Calculated properties

[HSE06] HgTaF6 (C2/m): calculated least direct gap = 5.03 eV, calculated band gap with spin-orbit coupling = 4.99 eV, density = 4.78 g/cm³, energy above competing phases = -16 meV/atom
[r²SCAN+rVV10] rubidium tin bromide (RbSnBr3) (Pnma): calculated least direct gap = 1.22 eV
[HSE06] Lu3GaZr2F20 (P1): calculated least direct gap = 8.47 eV
[HSE06] Li2HgSiTe4 (I-42m): calculated least direct gap = 1.60 eV, density = 5.15 g/cm³
[r²SCAN+rVV10] CsCdSb (P63/mmc): calculated least direct gap = 0.47 eV
[HSE06] K4PdH4Te (P4/mmm): calculated least direct gap = 2.46 eV
[HSE06] BiScO4 (P2/c): calculated least direct gap = 2.61 eV
[HSE06] ScSnO(BO3) (Pnma): calculated least direct gap = 3.94 eV
[HSE06+D3] NaZnP (Pnma): calculated least direct gap = 2.09 eV, density = 3.97 g/cm³
[HSE06] CaZnF4 (I41/a): calculated least direct gap = 7.84 eV
[HSE06+D3] KCdSb (Pnma): calculated least direct gap = 0.92 eV, density = 5.35 g/cm³
[r2SCAN] La4O4Se3 (Amm2): calculated least direct gap = 1.85 eV; vs experiment: band gap = 1.89 eV (diffuse reflectance)
[HSE06] LiBaP (P6_3/mmc): calculated least direct gap = 1.69 eV
[HSE06] CdGaAsS (R3m): calculated least direct gap = 1.40 eV
[HSE06] CsPdPSe4 (I4/mcm): calculated least direct gap = 2.44 eV
[HSE06] BaZnB2O5 (C2): calculated least direct gap = 6.01 eV